First-principles data

Q: What does PET-MAD-S 1.6 (machine-learned potential) give for InSiP [R3m]?
A: The bulk modulus is 70 GPa.

Q: What does M06-SX give for BSi2P [I-42d] (at 12 GPa)?
A: The computed energy gap is 0.72 eV.

Task: estimate the DD-r²SCANH+SOC result for Cu2ZnI4 [P-42m].
Answer: computed energy gap 3.08 eV
When Cu2ZnI4 (I-42m) is measured, the band gap is 3.1 eV (film, optical absorption).

Task: estimate the r²SCAN+rVV10 result for alpha-ThSi2-type LaSi2.
Answer: formation energy from the elements -0.73 eV atom⁻¹
Experimentally, it has a formation enthalpy of -183 kJ/mol (298 K).

Task: estimate the r²SCAN result for ScCu4In [F-43m] (+1.6% [001] uniaxial strain).
Answer: cell volume per atom 14.5 Å3/atom

Q: What does SCAN+rVV10 give for TiWSe2Te2 [P3m1]?
A: The DOS within ~0.2 eV of E_F is 0.249 states/eV per atom.

Q: What does LDA give for MgTa2O6 [Imm2] (remark: doubtful: it includes the strain energy of another functional's geometry)?
A: The formation energy from the elements is -3.18 eV atom⁻¹.

Q: What does r²SCAN give for WSn [P6/mmm] (on the lattice of VSn)?
A: The electrical resistivity at 300 K is 16.5 μΩ cm.